formula; symmetry; method; result; measured
CaFe2AsN; Cmcm; DFT-PBEsol; formation energy -0.69 eV per atom; -
K3SbS4; No. 217; HSEsol; "computed least direct gap 3.54 eV; density 2.69 g/cm³; energy above competing phases 7 meV/atom"; -
D022 NbPd3; I4/mmm; DFT-PBE; volume 15.6 Å³ per atom; volume 14.90 Å³/atom (diffraction)
SrPd2Pb2; No. 139; DFT-r2SCAN; formation energy -0.52 eV per atom; -